ZnPbHg6S8 (No. 6); GGA-PBEsol; density: 7.049 g/cm³; mean distance to the nearest neighbour: 2.493 Å; lattice constant a: 6.798 Å; lattice constant b: 8.318 Å; lattice constant c: 7.218 Å; β of the conventional cell: 90.49 °
Y4InTe2S (I4/mmm); GGA-PBEsol; density: 5.947 g/cm³; mean distance to the nearest neighbour: 2.902 Å; lattice constant a: 5.978 Å; lattice constant c: 11.84 Å; mean distance from the Y site to its 6 nearest neighbours: 2.981 Å
Ni3Ag (No. 139); GGA-PBEsol; density: 9.882 g/cm³; mean distance to the nearest neighbour: 2.563 Å; lattice constant a: 3.631 Å; lattice constant c: 14.48 Å; mean distance from the Ag site to its 12 nearest neighbours: 2.565 Å
Hf3Nb2Se9Te (No. 156); r2SCAN+rVV10; density: 7.054 g/cm³; mean distance to the nearest neighbour: 2.655 Å; lattice constant a: 3.673 Å; lattice constant c: 31.43 Å; mean distance from the Nb site to its 6 nearest neighbours: 2.677 Å
CsTl2TaSe4 (I-42m); GGA-PBEsol; density: 6.575 g/cm³; mean distance to the nearest neighbour: 2.736 Å; lattice constant a: 7.825 Å; lattice constant c: 8.566 Å; mean distance from the Cs site to its 14 nearest neighbours: 3.829 Å
GaIn2N3 (No. 44); r²SCAN; density: 6.687 g/cm³; mean distance to the nearest neighbour: 2.024 Å; lattice constant a: 3.405 Å; lattice constant b: 10.27 Å; lattice constant c: 4.850 Å; mean distance from the In site to its 4 nearest neighbours: 2.158 Å
LiMn2Rh3 (P4/mmm); r²SCAN; density: 8.917 g/cm³; mean distance to the nearest neighbour: 2.566 Å; lattice constant a: 3.002 Å; lattice constant c: 8.794 Å; mean distance from the Li site to its 14 nearest neighbours: 2.715 Å
Zn5S2Se2Te (P-1); GGA-PBEsol; density: 6.023 g/cm³; mean distance to the nearest neighbour: 2.491 Å; lattice constant a: 3.715 Å; lattice constant b: 6.486 Å; lattice constant c: 8.376 Å; mean distance from the Zn site to its 6 nearest neighbours: 2.663 Å
Eu2Au4GaGe3 (No. 115); GGA-PBEsol; density: 11.37 g/cm³; mean distance to the nearest neighbour: 2.690 Å; lattice constant a: 4.337 Å; lattice constant c: 10.71 Å; mean distance from the Eu site to its 16 nearest neighbours: 3.377 Å
ikunolite (Bi4S3); GGA-PBEsol; density: 8.082 g/cm³; mean distance to the nearest neighbour: 2.869 Å; lattice constant a: 4.155 Å; lattice constant c: 38.42 Å; mean distance from the S site to its first shell of neighbours: 2.865 Å [experiment: density 7.97 g/cm³ (ikunolite, natural mineral, about 8% of S replaced by Se, X-ray cell), a = 4.15, c = 39.19 Å (ikunolite)]
V4HfSiN2 (No. 187); r²SCAN; density: 7.519 g/cm³; mean distance to the nearest neighbour: 2.184 Å; lattice constant a: 2.933 Å; lattice constant c: 13.00 Å; mean distance from the V site to its 3 nearest neighbours: 2.009 Å
Ti2Al3 (No. 139); r²SCAN; density: 3.660 g/cm³; mean distance to the nearest neighbour: 2.784 Å; lattice constant a: 2.872 Å; lattice constant c: 19.43 Å; mean distance from the Ti site to its 12 nearest neighbours: 2.830 Å
HfTi2W2N5 (No. 160); r²SCAN; density: 11.67 g/cm³; mean distance to the nearest neighbour: 2.146 Å; lattice constant a: 3.042 Å; lattice constant c: 37.92 Å; mean distance from the W site to its 6 nearest neighbours: 2.180 Å
CsMnSb (No. 129); GGA-PBEsol; density: 5.381 g/cm³; mean distance to the nearest neighbour: 3.036 Å; lattice constant a: 4.585 Å; lattice constant c: 9.091 Å; mean distance from the Cs site to its 18 nearest neighbours: 4.152 Å [experiment: a = 4.762 Å (powder, 10 K, neutron diffraction)]
NbMoCo4 (F-43m); r²SCAN; density: 9.745 g/cm³; mean distance to the nearest neighbour: 2.469 Å; lattice constant a: 6.615 Å; mean distance from the Mo site to its 16 nearest neighbours: 2.772 Å
Ni2B (No. 71), under an applied pressure of 4 GPa; r²SCAN; density: 7.742 g/cm³; mean distance to the nearest neighbour: 2.073 Å; mean distance from the Ni site to its 3 nearest neighbours: 2.074 Å [experiment: Ni2B (CuAl2 type, I4/mcm) at ambient pressure: density 7.9 g/cm³]
K2H4SnS2O10 (No. 2); r²SCAN; density: 2.870 g/cm³; mean distance to the nearest neighbour: 1.507 Å; lattice constant a: 5.770 Å; lattice constant b: 6.249 Å; lattice constant c: 7.529 Å; mean distance from the Sn site to its 6 nearest neighbours: 2.478 Å
AlBr2I (No. 12); HSE06+D3; density: 4.219 g/cm³; mean distance to the nearest neighbour: 2.559 Å; lattice constant a: 6.400 Å; lattice constant b: 11.66 Å; lattice constant c: 6.842 Å; β of the conventional cell: 104.7 °
La2Ir3CuIn4 (P-4m2); r²SCAN; density: 10.41 g/cm³; mean distance to the nearest neighbour: 2.790 Å; lattice constant a: 4.288 Å; lattice constant c: 11.95 Å; mean distance from the In site to its first shell of neighbours: 2.700 Å
ZrSi5Ge6 (No. 156); r²SCAN; density: 4.090 g/cm³; mean distance to the nearest neighbour: 2.423 Å; lattice constant a: 3.943 Å; lattice constant c: 20.13 Å; mean distance from the Zr site to its 4 nearest neighbours: 2.635 Å
ordered In0.8Al0.2P0.8Sb0.2 (No. 44); GGA-PBEsol; density: 4.694 g/cm³; mean distance to the nearest neighbour: 2.533 Å; lattice constant a: 4.190 Å; lattice constant b: 4.190 Å; lattice constant c: 29.50 Å; mean distance from the P site to its 4 nearest neighbours: 2.521 Å
K2CdGe (Cmcm); r²SCAN; density: 3.255 g/cm³; mean distance to the nearest neighbour: 3.100 Å; lattice constant a: 10.52 Å; lattice constant b: 8.157 Å; lattice constant c: 6.261 Å; mean distance from the Ge site to its 2 nearest neighbours: 2.610 Å
Ta (Fm-3m); GGA-PBEsol; density: 16.50 g/cm³; mean distance to the nearest neighbour: 2.953 Å; lattice constant a: 4.176 Å; mean distance from the Ta site to its 12 nearest neighbours: 2.953 Å [experiment: Ta (Im-3m): density 16600 kg/m³, or 16.6 g/cm³ (at STP)]
Cu3AsS4 (No. 215), biaxially strained by -1.6% in the (001) plane; r²SCAN; density: 4.555 g/cm³; mean distance to the nearest neighbour: 2.262 Å; shortest distance from As to its first shell of neighbours: 2.288 Å; longest distance from As to its first shell of neighbours: 2.288 Å; strain normal to the (001) plane: 1.981 % [experiment: unstrained Cu3AsS4 (enargite, Pmn21): density 4.4 g/cm³ (mineral, specific gravity)]